Rb4H4TeS3 (space group Cm)
functional: GGA-PBEsol
mean distance from the Rb site to its first shell of neighbours: 2.965 Å

CuYP (space group P-6m2)
functional: HSE06 hybrid DFT
volume: 18 Å³/atom

SbLaO3 (space group R3m)
functional: CHGNet 0.3.0 (machine-learned potential)
volume: 21 Å³/atom

RuV5 (space group Cmmm)
functional: GGA-PBEsol
bulk modulus: 228 GPa

In4PBi3 (space group P-43m)
functional: r2SCAN meta-GGA
remark: without LO-TO splitting
highest zone-center phonon: 261 cm-1

lead difluoride (space group Fm-3m)
functional: GGA-PBEsol
bulk modulus: 77 GPa
expt.: bulk modulus = 61 GPa (fluorite, mean cation polyhedral modulus, equals crystal's by symmetry)

potassium tantalum oxide (space group Pm-3m)
functional: HSE06 hybrid DFT
theoretical smallest direct gap: 4.235 eV
expt.: smallest direct gap = 4.15 eV (295 K, spectroscopic ellipsometry)

Al2YScN4 (space group P2/m)
functional: HSE06 hybrid DFT
theoretical smallest direct gap: 1.812 eV
hole mass (harmonic mean over directions): 0.466 m_e